Calculated properties

tantalum niobium phosphide (TaNbP₂) (Pc, No. 7), (0 1 0) face, 14.1 Å thick film; hybrid DFT (HSE06) (remark: doubtful: the step to a band edge, which was taken from another method's bands, may not hold here); calculated VBM–CBM gap 0.32 eV
intermetallic BaSn₅, film with its surfaces parallel to the (112̄0) planes, around 8 angstroms thick, outermost tin swapped out for germanium; DFT (PBEsol); calculated VBM–CBM gap 0.00 eV
Cd₅SeTe₄(0 1 0) surface (R3m, No. 160), 9.1 Å thick film; DFT (PBE); calculated VBM–CBM gap 1.63 eV; vs expt.: bulk Cd5SeTe4 (alloy, F-43m): band gap 1.43 eV (photoluminescence)
Cs₆F₂STe (Fm3̄m, No. 225); PBE0@PBE; calculated VBM–CBM gap 3.49 eV
BP, film with its surfaces parallel to the (110) planes, ca. 11 Å thick; PBE0@PBE; calculated VBM–CBM gap 1.68 eV
PbF2 (Fm-3m), (111) surface, 10.4 Å film; HSE06@PBE; calculated VBM–CBM gap 5.64 eV; vs expt.: bulk PbF2 (cubic, Fm-3m): band gap 5.0 eV
LaPt2GeSi, (010) film, about 11 Å thick ({100} on the underlying tetragonal axes), with Lu for the outermost La; DFT (PBE); calculated VBM–CBM gap 0.00 eV
WTiO4 (Cm); DFT (PBEsol) (remark: doubtful: the cell isn't fully relaxed); calculated VBM–CBM gap 0.00 eV
BN (P-6m2), sheet, 3 layers; hybrid DFT (HSE06); calculated VBM–CBM gap 5.74 eV; vs expt.: BN (P-6m2): optical gap 5.83 eV (film, 1 layer, UV-vis absorption)
intermetallic Ni₆AuCu₂Sn₃(101̄0) surface (P3̄m1, No. 164), 10.9 Å thick film; r2SCAN+rVV10; calculated VBM–CBM gap 0.00 eV
Bi₂S₆SbY (Cm, No. 8), 2D slab, 1L nanosheet; HSE06@PBE; calculated VBM–CBM gap 1.67 eV
CdPbSSe(112̄0) surface (R3m, No. 160), 6.1 Å thick film; vdW-DF-cx; calculated VBM–CBM gap 2.08 eV
COZr₂ (P4/mmm, No. 123); DFT (r2SCAN); calculated VBM–CBM gap 0.00 eV
Ba2Sr2Zr2SnPbO12 (P-4m2); HSEsol; calculated VBM–CBM gap 3.82 eV
Cd₂SSe(112̄0) surface (R3m, No. 160), 8.4 Å thick film; HSE06@PBE; calculated VBM–CBM gap 2.37 eV
aluminum oxide (Al₂O₃), film with its surfaces parallel to the (100) planes, around 12 angstroms thick, outermost aluminum swapped out for gallium; HSE06@PBE; calculated VBM–CBM gap 5.53 eV
lanthanum tantalum oxide (LaTaO₄) (P2/c, No. 13); HSE06@PBE; calculated VBM–CBM gap 5.88 eV
magnesium phosphide (Mg₃P₂) (P3̄m1, No. 164), (112̄0) face, 6.2 Å thick film; DFT (r2SCAN); calculated VBM–CBM gap 1.12 eV; vs expt.: bulk Mg3P2 (Ia-3): band gap 1.6 eV (approximate value)
fergusonite NbO₄Y; optB88-vdW; calculated VBM–CBM gap 3.58 eV; vs expt.: band gap 4.55 eV (monoclinic fergusonite, powder, UV-vis diffuse reflectance)
GeSe₂ (P3̄m1, No. 164), 2D slab, 3 ML; DFT (r2SCAN); calculated VBM–CBM gap 0.00 eV; vs expt.: bulk GeSe2 (amorphous, glass): optical gap 2.24 eV (approximate)
Ge₅S₂Te₃(0 1 0) surface (Cm, No. 8), 6.0 Å thick film; DFT (PBE); calculated VBM–CBM gap 0.57 eV
wurtzite GaN; PBEsol+D3(BJ); calculated VBM–CBM gap 2.01 eV; vs expt.: band gap 3.39 eV (bulk)
FeAlF5 (Immm); hybrid DFT (HSE06); calculated VBM–CBM gap 4.65 eV
Si2CGe (R3m), (11-20) surface, 6.7 Å film; RPBE; calculated VBM–CBM gap 0.00 eV